Computed values

Q: What does DFT (r2SCAN) give for CsAg2F5 (I41md, no. 109)?
A: The largest altermagnetic band splitting is 0.18 eV, the mean altermagnetic spin-splitting energy ⟨ΔE⟩ is 0.035 eV and the energy of the lowest non-altermagnetic order relative to the lowest altermagnetic order is 35.4 meV per magnetic atom.

Task: estimate the DFT (PBE) result for nisbite (NiSb2).
Answer: mass per unit volume 7.73 g/cc, formation energy with respect to competing phases -16 meV per atom, E_coh 3.58 eV atom⁻¹ and Fermi-level density of states 0.46 per eV per atom
Experiment gives NiSb2 (Pnnm) a density of 8 g/cm³ (nisbite, calculated from X-ray cell).

Q: What does hybrid DFT (HSE06) give for LaAgTiO4 (P4/nmm)?
A: The E_form is -2.68 eV atom⁻¹.

Q: What does G0W0 with the Bethe-Salpeter equation (from r²SCAN) give for BaSrZrSnO6 (F-43m, no. 216)?
A: The lowest zero-momentum exciton energy EX (G0W0/BSE) is 5.89 eV.

Q: What does r²SCAN+U+V (U and V by linear response) give for KNiCl3 (Pm-3m, no. 221) (element: Ni)?
A: The band gap calculated with r²SCAN+U+V is 3.55 eV.

Q: What does DFT (r2SCAN) give for KAuHfTe3 (P21/m, no. 11)?
A: The mean atomic volume is 30.8 Å³ per atom.

Q: What does hybrid DFT (HSE06) give for MnFeO3 (Cc)?
A: The Eg (HSE06) is 2.49 eV.

Task: estimate the DFT (r2SCAN) result for Heusler Pd2MnSb.
Answer: total magnetic moment per atom 1.11 Bohr magnetons per atom
In experiments on Pd2MnSb (Fm-3m), the saturation moment per atom is 1.1 μB (powder).

Q: What does hybrid DFT (HSE06) give for Cs2ZnSiS4 (Imm2)?
A: The calculated electronic band gap is 4.24 eV.

Q: What does r²SCAN with spin-orbit coupling give for Rb3Sb7 (R3m, no. 160)?
A: The CBM Rashba splitting parameter calculated with r²SCAN is 0.16 eV Å, the r²SCAN single-axis weight of the spin polarisation at the bottom of the conduction band is 50 %, the r2SCAN overall share of conduction-band-edge spins along a single axis is 50 % and the valley splitting energy at the top of the valence band with the r2SCAN meta-GGA is 0.000 meV.

Q: What does r²SCAN+rVV10 give for Ag2Ba3O5Br (P4/mmm, no. 123)?
A: The maximum on-site magnetic moment is 0.46 Bohr magnetons, the saturation magnetization is 0.00 T, the Fermi-level spin polarization magnitude is 0.0 % and the energy of the lowest non-ferromagnetic order relative to the ferromagnetic state is -20 meV per magnetic atom.

Q: What does DFT (r2SCAN) give for Ca4Bi2O7 (P2, no. 3)?
A: The mean atomic volume is 16.2 Å³ per atom.

Q: What does DFT (r2SCAN) give for KTlF4 (P-6, no. 174)?
A: The total magnetic moment per atom is 0.00 Bohr magnetons per atom.

Q: What does DFT (r2SCAN) give for MnOsAs (P-62m)?
A: The maximum on-site magnetic moment is 3.91 Bohr magnetons, the saturation magnetization is 1.05 T, the Fermi-level spin polarization magnitude is 35 % and the energy of the lowest non-ferromagnetic order relative to the ferromagnetic state is 10 meV per magnetic atom.

Q: What does DFT (r2SCAN) give for PaRh3B (Pm-3m)?
A: The maximum on-site magnetic moment is 0.68 Bohr magnetons, the saturation magnetization is 0.14 T, the Fermi-level spin polarization magnitude is 89 % and the energy of the lowest non-ferromagnetic order relative to the ferromagnetic state is 20.6 meV per magnetic atom.

Task: estimate the DFT (r2SCAN) result for Rb2HgTe (Fm-3m, no. 225).
Answer: total magnetic moment per atom 0.00 Bohr magnetons per atom